Ti₃Zn₂Ga (space group Cmmm) / r²SCAN+D3(BJ) / atomic volume 14.9 Å^3/atom
magnesium selenate (space group I-4) / r2SCAN / formation enthalpy -1.53 eV per atom; vs experimental value: MgSeO4 (phase not stated): formation enthalpy = -1.673 eV/atom (298 K)
NaLi2As (space group R3m) / SG4 (remark: without LO-TO splitting) / highest Γ-point phonon frequency 443 cm⁻¹
lonsdaleite silicon, +3% equibiaxial strain in (10-10), other strain components zero / GW (G₀W₀@r²SCAN) / calculated bandgap energy 0.87 eV; vs experimental value: unstrained Si (4-layer polytype, P63/mmc): band gap = 1.2 eV (optical transmission)
SrHOCl (space group P6₃mc) / SCAN+rVV10 / formation enthalpy -2.41 eV per atom
ordered Sn₀.₄Ge₀.₆ (space group C2/m) / GFN1-xTB (tight binding) / atomic volume 27.1 Å^3/atom
CoNi₅ (space group P4/mmm), +1.6% uniaxial deformation along [110] / MACE-MPA-0 (machine-learned potential) / E_strain 1.452 meV per atom / stress along the uniaxial loading direction (positive for tension) 2.702 GPa
Ti2Ag2Cu2InAl (space group P-4m2) / PET-OMat-S (machine-learned potential) / lowest q = 0 optical phonon frequency ν_opt (minus sign if imaginary) 45.79 cm⁻¹
TiWCoPt (space group Pmmm) / LDA / density of states within about 0.4 eV of the Fermi energy 0.852 states/eV per atom
Sr₂IrO₃ (space group Immm) / PBEsol / lowest q = 0 optical phonon frequency ν_opt (minus sign if imaginary) 113.8 cm⁻¹
Al5C3N (space group P63mc), -3% biaxial strain in the (10-10) plane / GW (G₀W₀@PBEsol) / calculated lowest direct band-gap energy E_dir 2.190 eV
ordered Mg₀.₇₅Zn₀.₂₅O (space group C2/m), -1.5% (100) biaxial strain / r2SCAN / distance from O to its farthest first-shell neighbor 2.123 angstrom / relative change in the (100) interplanar spacing 0.680 %